monoclinic HgV₂O₆ (mercury(II) metavanadate) [No. 12] by r²SCAN+D4 => calculated density 6.03 g cm⁻³
cubic Zr₂CN [No. 227], wavelength: 633, thickness: 10 by PBEsol, from the optical spectrum => Drude plasma frequency 6.14 eV
orthorhombic GeS (germanium monosulfide) [No. 63] by HSE06 => calculated Eg (direct) 0.87 eV; vs measured: GeS (Pnma): smallest direct gap = 1.6 eV (single crystal, room-temperature absorption)
cubic LiPd₂Te [No. 225] by r²SCAN => mean atomic volume 16.4 Å3/atom